DFT results

## ZnS in P63mc
DFT-r2SCAN results
V/N: 20 A^3/atom
experiment: volume = 19.78 Å³/atom (16-layer polytype, diffraction)

## Cr in Im-3m, -1% biaxial strain in the (001) plane
OFR2 results
V/N: 11 A^3/atom
experiment: unstrained Cr (Im-3m): volume = 11.99 Å³/atom (diffraction)

## Ag9Zn in P4/m
SevenNet-0 (machine-learned potential) results
V/N: 18 A^3/atom

## AgCu in P21/m
MACE-MPA-0 (machine-learned potential) results
remark: doubtful
V/N: 15 A^3/atom

## Bi4Sn4RbCs3 in Cm
DFT-PBEsol results
V/N: 42 A^3/atom

## In3LiSb2Te2 in P-4m2
DFT-r2SCAN results
V/N: 34 A^3/atom

## beta-As2Te3 in R-3m, +0.8% uniaxial deformation along [0001]
MACE-MPA-0+D3(BJ) (machine-learned potential) results
V/N: 27 A^3/atom
experiment: unstrained As2Te3 (C2/m): volume = 28.47 Å³/atom (diffraction)

## Ni4GeSi in P4/mmm
DFT-PBEsol results
V/N: 13 A^3/atom

## Ir2RhSc3Ge3 in Amm2
SevenNet-l3i5 (machine-learned potential) results
V/N: 17 A^3/atom

## PbY4PTe2 in Imma
DFT (LDA) results
V/N: 26 A^3/atom

## Ta2BaS6 in C2/m, -1% equibiaxial strain in (100)
PET-OMat-S (machine-learned potential) results
V/N: 27 A^3/atom

## VTa4C4 in I4/m
DFT-r2SCAN results
V/N: 12 A^3/atom